Calculated properties

Ga2B2N3As (Pmm2) (at 6 GPa) was studied in GLLB-SC (remark: doubtful), where its hole effective mass (harmonic mean over directions) equals 0.414 m_e.
Within PBE+D3(BJ), copper tungsten sulfide (No. 111) (under biaxial strain of -3% in the (001) plane) is found to have a theoretical direct gap Eg,dir of 1.631 eV.
WS3 (P4/nmm) (at 3 GPa) was studied in PBE+D3(BJ), where its cell volume per atom equals 25.9 Å^3/atom.
Within MACE-MPA-0 (machine-learned potential), L12 MnNi3 (No. 221) is found to have a cell volume per atom of 11.4 Å^3/atom. Experimentally, it has a volume of 11.60 Å³/atom (diffraction).
Within HSE06@PBE, a sheet of HfZrP2F2 (remark: doubtful) is found to have an ionization potential (IP) of 6.18 eV.
zirconium ditelluride (No. 164) (under biaxial strain of +1.5% in the (0001) plane) was studied in PBE+D3(BJ), where its lowest optical phonon frequency at Γ (imaginary shown as negative) equals 100.7 1/cm.
ilmenite-type magnesium metagermanate (No. 148) (external pressure of 3 GPa) was studied in PET-OMat-S (machine-learned potential), where its cell volume per atom equals 9.9 Å^3/atom. In the lab, MgGeO3 (R-3) at ambient pressure shows a volume of 9.67 Å³/atom (diffraction).
Within DFT (PBE), C3SiTaTi (No. 21) is found to have an energy relative to the Imm2 ordering of 39.63 meV per atom.
Within optB88-vdW, Ru2PtNi (P2/m) (on the lattice of Fe2PtNi) is found to have an electronic density of states near the Fermi level (within about 0.2 eV) of 1.395 states/eV per atom, a ⟨vF⟩ of 3.308 10⁵ m/s and a maximum atom-resolved spin moment of 0.000 Bohr magnetons.
MgHgSe10 (C2/m) was studied in SCAN (remark: doubtful: it includes the strain energy of another functional's geometry), where its ΔHf equals -0.07 eV/atom.
GaN4Sc3 (No. 25) (external pressure of 8 GPa) was studied in HSE06 hybrid DFT, where its theoretical bandgap equals 2.20 eV.
Within PW91, Al5GaN6 (No. 156) (remark: doubtful: it includes the strain energy of another functional's geometry) is found to have a ΔHf of -1.25 eV/atom.
cobalt (No. 225) was studied in PW91, where its magnetic moment equals 1.66 μ_B/atom. When Co (Fm-3m) is measured, the saturation moment per atom is 1.7 μB (fcc, bulk phase value).
Ca2O6ScV (No. 87) was studied in WC (remark: doubtful: it includes the strain energy of another functional's geometry), where its ΔHf equals -3.05 eV/atom.
Ir5La (No. 191) was studied in DFT-LDA, where its electronic density of states near the Fermi level (within about 0.2 eV) equals 1.325 states/eV per atom.
Within PET-OMat-S (machine-learned potential), LuOs2Si2 (I4/mmm) (+1.5% biaxial strain in the (100) plane) is found to have a cell volume per atom of 16.8 Å^3/atom.
Within r2SCAN meta-GGA, Pt3Si8Ta5 (No. 6) is found to have a minimum distance from Si to its nearest neighbors of 2.355 Å and a distance from silicon to the furthest atom in its first coordination sphere of 3.076 Å.
tetranickel nitride (No. 221) was studied in DFT-LDA, where its total density of states (TDOS) at EF equals 1.569 states/eV per atom, its electron spin polarization in an energy window around EF equals -41.91 % and its maximum atom-resolved spin moment equals 0.631 Bohr magnetons.
Li8O6Zr (No. 148) was studied in rSCAN, where its theoretical direct gap Eg,dir equals 5.840 eV.
AlGaSe3 (No. 167) was studied in PBE+D3(BJ) (remark: doubtful: it includes the strain energy of another functional's geometry), where its ΔHf equals -0.52 eV/atom.
CaCu2Ge2 (No. 139) (at the lattice parameters of CaCu2Si2) was studied in DFT (PBEsol), where its theoretical bandgap equals 0.00 eV.
Within LAK, Hg2SeTe (No. 166) is found to have an electronic density of states near the Fermi level (within about 0.2 eV) of 0.566 states/eV per atom and a ⟨vF⟩ of 5.523 10⁵ m/s.
HfSnO4 (Cmmm) was studied in GW (G₀W₀@PBE), where its theoretical direct gap Eg,dir equals 4.032 eV.
Within PBE+D3(BJ), NbWSe4 (P-6m2) is found to have a cell volume per atom of 20.4 Å^3/atom.
Au (Fm-3m) was studied in DFT (PBE), where its cell volume per atom equals 17.9 Å^3/atom. As measured, Au (Fm-3m) has a volume of 16.96 Å³/atom (diffraction).
Within PET-OMAD-S (machine-learned potential), B2 AlIr (No. 221) is found to have an aggregate compressional wave velocity VP of 5.270 km s⁻¹, a speed of sound (shear waves, polycrystal) of 2.888 km s⁻¹ and a θD from elastic constants of 404.0 K.
MnGeN2 (P3m1) was studied in SevenNet-0 (machine-learned potential) (remark: not the ground state), where its C44 equals 34.92 GPa, its Poisson's ratio (Hill) equals 0.292, its aggregate compressional wave velocity VP equals 5.201 km s⁻¹, its speed of sound (shear waves, polycrystal) equals 2.819 km s⁻¹ and its θD from elastic constants equals 407.2 K.
Cr3TaCN3 (P3m1) was studied in PET-MAD-S 1.6 (machine-learned potential), where its lowest optical phonon frequency at Γ (imaginary shown as negative) equals 138.0 1/cm.
Within DFT (PBE), gallium nitride (external pressure of 6 GPa) is found to have a cell volume per atom of 11.4 Å^3/atom. In experiments on GaN (P63mc) at ambient pressure, the volume is 11.52 Å³/atom (diffraction).
Ba2BiO6Sb (No. 225) was studied in r2SCAN meta-GGA, where its hole effective mass (harmonic mean over directions) equals 0.645 m_e.
Co7Ge6Zr4 (No. 229) (under biaxial strain of +3.6% in the (111) plane) was studied in r2SCAN meta-GGA, where its electronic density of states near the Fermi level (within about 0.4 eV) equals 0.529 states/eV per atom.
Within DFT (PBE), Nb3NiZn (No. 107) (-1.6% [100] uniaxial strain) is found to have a lattice constant c of 14.80 Å, a ρ of 8.407 g/cm³, an average nearest-neighbour interatomic distance of 2.717 Å, a minimum distance from Ni to its nearest neighbors of 2.649 Å, a distance from nickel to the furthest atom in its first coordination sphere of 3.318 Å and a mean ε_trans of 0.608 %.